r2SCAN predicts that geikielite (magnesium titanate) has a bulk modulus of 182 GPa. In the lab, MgTiO3 (R-3) shows a bulk modulus of 161 GPa (single crystal, high-pressure single-crystal X-ray diffraction). EAM (force field) predicts that Cu4Ni4Pt [I4/mmm] has a bulk modulus of 169 GPa. PET-MAD-S 1.6 (machine-learned potential) predicts that Zn3BeS4 [P-43m] has a bulk modulus of 79 GPa. PBEsol predicts that SnPt5 [Cmmm] has a bulk modulus of 248 GPa. PBEsol predicts that Pd2IrMg6 [P-3m1] has a bulk modulus of 75 GPa. PET-OMAD-S (machine-learned potential) predicts that AlInNSb [P3m1] has a bulk modulus of 68 GPa. MACE-MPA-0 (machine-learned potential) gives Mg6AuZn [I4/mmm] a bulk modulus of 43 GPa. PBEsol predicts that PbZrO4 [I41md] has a bulk modulus of 171 GPa. PET-OMat-S (machine-learned potential) gives Ca3In3Sn2 [Cmcm] a bulk modulus of 36 GPa. PBEsol predicts that InBNP [Cm] has a bulk modulus of 82 GPa. PET-MAD-S 1.6 (machine-learned potential) predicts that RuCaAsF [P4/nmm] has a bulk modulus of 85 GPa. MACE-MPA-0+D3(BJ) (machine-learned potential) gives U2S3OCl4 [R3m] a bulk modulus of 21 GPa. SevenNet-0 (machine-learned potential) predicts that Sc4S5Se [C2/m] has a bulk modulus of 42 GPa. PET-OMat-S (machine-learned potential) predicts that Ga2In4Sb5P [C2] has a bulk modulus of 40 GPa. SevenNet-0 (machine-learned potential) gives Pd3RhAs8 [R-3] a bulk modulus of 121 GPa. PBEsol predicts that CuAgHf [P4/mmm] has a bulk modulus of 143 GPa. PBEsol predicts that VTaTi2O8 [Imm2] has a bulk modulus of 231 GPa. SevenNet-l3i5 (machine-learned potential) gives ZnAuGe [F-43m] a bulk modulus of 80 GPa. PBEsol predicts that BaRu2BP [I4mm] has a bulk modulus of 95 GPa. HSE06 predicts that AlTa5Si2 [I4/mcm] has a bulk modulus of 220 GPa. PET-MAD-S 1.6 (machine-learned potential) gives Cu2Nb3 [I4/mmm] a bulk modulus of 148 GPa. PET-MAD-S 1.6 (machine-learned potential) gives SnRh3 [Fmmm] a bulk modulus of 206 GPa. r2SCAN gives Ca3Zn2Cd2 [Immm] a bulk modulus of 36 GPa. SevenNet-l3i5 (machine-learned potential) predicts that Ga2Si2O7 [P21/c] has a bulk modulus of 112 GPa.